Calculated properties

| Compound | Symmetry | Case | Method | Result | measured |
|---|---|---|---|---|---|
| FeO | #131 | on the lattice of CuO | r²SCAN | density of states within about 0.2 eV of the Fermi energy 0.334 states/eV per atom; average vF 2.467 10⁵ m/s; near-EF spin polarization -92.82 %; max. atomic spin moment ms 3.684 Bohr magnetons | FeO (Fm-3m): ordered moment = 4.03 μB (for Fe, for the composition Fe₀.₉₉O, at 8 K, by neutron diffraction, on a powder) |
| CuBiH4 | Cmmm | at 4 GPa | PBE+D3(BJ) | density of states within about 0.2 eV of the Fermi energy 0.227 states/eV per atom | - |
| In7Li | #187 | on the lattice of LiMg7 | GGA-PBE | density of states within about 0.2 eV of the Fermi energy 0.400 states/eV per atom | - |
| BiSr | #63 | at 6 GPa | revPBE | density of states within about 0.2 eV of the Fermi energy 0.605 states/eV per atom; average vF 4.773 10⁵ m/s | - |
| Al2O6PbSr | #123 | - | rSCAN | density of states within about 0.2 eV of the Fermi energy 0.503 states/eV per atom | - |
| WPCl | P-6m2 | - | LDA (VWN) | density of states within about 0.2 eV of the Fermi energy 0.650 states/eV per atom | - |
| CGeSi2 | #31 | -0.75% biaxial strain in the (001) plane | GGA-PBEsol | density of states within about 0.2 eV of the Fermi energy 0.145 states/eV per atom; E(ε) − E(0) 1.267 meV/atom; avg. in-plane stress (+ = tension) -1.538 GPa | - |
| CoGeIr | #194 | at 3 GPa | GGA-PBEsol | density of states within about 0.2 eV of the Fermi energy 0.683 states/eV per atom | - |